Computed values

Calculations on monoclinic Cu2CdSnSeTe3 in Cm, No. 8 (+3% [010] uniaxial strain, lateral dimensions fixed) with HISS yield a calculated smallest direct gap of 0.969 eV, an energy relative to the unstrained cell of 6.746 meV/atom and a uniaxial stress, positive in tension of 2.453 GPa.
With evGW0@PBEsol, we obtain for rhombohedral IGZO in R3m, No. 160 (+4.5% [0001]/[11-20] shear strain) a calculated smallest direct gap of 3.148 eV. In the lab, unstrained InGaZnO4 (R-3m) shows a band gap of 3.27 eV (powder, optical gap).